First-principles data

When A15 Ta3Sn (uniaxial strain ∥ [111]: -1%) is calculated with r²SCAN-L, the volume per atom is 19 A^3/atom. Measurements on unstrained Ta3Sn (Pm-3n) find a volume of 18.36 Å³/atom (diffraction).